Simulation summary

Task: estimate the PBEsol result for ordered Mg$_{0.5}$Zn$_{0.5}$S$_{0.5}$Se$_{0.25}$Te$_{0.25}$ (Pm) ((2,2) superlattice).
Answer: V/N 24 Å³ per atom

Q: What does optPBE-vdW give for SrAuP (I-4m2)?
A: The theoretical bandgap is 0.0 eV.

Task: estimate the HSE06 result for Mo$_{3}$Mg (Pm-3n).
Answer: formation energy from the elements 0.3 eV/atom

Task: estimate the BLYP+U result for ordered Mg$_{0.5}$Zn$_{0.5}$S (P3m1) ((1,1) superlattice).
Answer: electron band mass 0.20 m0

Q: What does HSE06 give for ZrSeS (R3m) ((4,4) superlattice)?
A: The theoretical bandgap is 0.9 eV.
Experimentally, ZrSeS (alloy, P-3m1) has a band gap of 1.32 eV (optical absorption).

Q: What does r²SCAN-L give for A15 V$_{3}$Sn (Pm-3n) (remark: doubtful: it includes the strain energy of another functional's geometry)?
A: The formation energy from the elements is -0.1 eV/atom.
Experiment gives it a formation enthalpy of -66.9 kJ/mol (cubic, 298 K).

Task: estimate the AM05 result for CrRu$_{2}$ZnGa (P4/mmm) ((1,1) superlattice).
Answer: net magnetic moment μ 0.2 Bohr magnetons per atom

Q: What does PET-MAD-S 1.6 (machine-learned potential) give for LaYOs$_{4}$ (F-43m) ((1,1) superlattice)?
A: The formation energy from the elements is -0.2 eV/atom.

Task: estimate the PBEsol result for Ir$_{3}$PtCoNi (Pc) ((2,2) superlattice).
Answer: mass per unit volume 18.53 g/cm^3, average nearest-neighbor distance 2.556 Å, unit cell dimension a 12.77 Å, lattice parameter b 5.369 Å, c-axis length 4.649 Å and β angle of the conventional unit cell 90.00 °

Task: estimate the r2SCAN result for Cu3KCsRbP2 (R-3m) (m/n superlattice, m = 2, n = 2).
Answer: reciprocal of the direction-averaged inverse hole effective mass 1.161 m0

Q: What does mBEEF give for TaNi$_{4}$Zn (F-43m)?
A: The theoretical bandgap is 0.0 eV.

Task: estimate the r2SCAN result for K$_{4}$ZnCdPbSn (Cm).
Answer: formation energy from the elements -0.3 eV/atom